First-principles data

When ordered MnSi0.5Ge0.5 (space group P21, monoclinic) is calculated with PBEsol, the lattice constant a is 4.566 Å, the lattice constant b is 4.565 Å, the lattice constant c is 4.569 Å, the density is 7.344 g/cm³, the mean distance to the nearest neighbour is 2.311 Å and the β of the conventional cell is 90.67 °. As measured, SiS2 (I-42d) has a = 5.42, c = 8.718 Å (diffraction). As measured, SiS2 (orthorhombic, Ibam) has a density of 2.04 g/cm³. When HP3-SiS2 is calculated with PBEsol, the lattice constant a is 5.491 Å, the lattice constant c is 8.618 Å, the density is 2.357 g/cm³, the mean distance to the nearest neighbour is 2.140 Å and the shortest distance between two atoms is 2.140 Å. When Sn-site In (In(Sn)) in α-PbO2-type SnO2 (sublattice concentration 1/8) is calculated with PBE, the lattice constant a is 4.789 Å, the lattice constant b is 5.875 Å, the lattice constant c is 5.345 Å, the mean distance from the doped site to its 6 nearest neighbours is 2.178 Å and the change in volume per atom is 1.601 %. When O-site N (N(O)) (site 4 of 4) in Bi2Al4O9 (space group Pbam, orthorhombic) (sublattice concentration 1/18) is calculated with PBEsol, the lattice constant a is 7.653 Å, the lattice constant b is 8.200 Å, the lattice constant c is 5.716 Å, the mean distance from the doped site to its 2 nearest neighbours is 1.837 Å and the change in volume per atom is 0.215 %. When N-site O (O(N)) (next to 6 Al) in ordered Sc0.25Al0.75N (space group Pm-3m, cubic) (x_O = 25%) is calculated with PBE, the lattice constant a is 4.282 Å, the mean distance from the doped site to its 6 nearest neighbours is 2.141 Å and the change in volume per atom is 4.537 %. When Si2CGe (space group Cm, monoclinic) is calculated with LDA, the lattice constant a is 11.51 Å, the lattice constant b is 3.385 Å, the lattice constant c is 9.880 Å and the β of the conventional cell is 115.1 °. We ran LDA on Sr2TiMnO6 (space group P4/mmm, tetragonal) (remark: not the ground state) and found that its lattice constant a is 3.815 Å, its lattice constant c is 7.568 Å, its density is 5.640 g/cm³, its mean distance to the nearest neighbour is 2.038 Å and its mean distance from Ti to its 6 nearest neighbours is 1.918 Å. We ran LDA on Se-site Te (Te(Se)) in Mg4P2Se (space group P4/mmm, tetragonal) (sublattice concentration 1/4) and found that its lattice constant a is 5.308 Å, its lattice constant c is 5.234 Å, its mean distance from the doped site to its 6 nearest neighbours is 2.741 Å and its change in volume per atom is 2.349 %.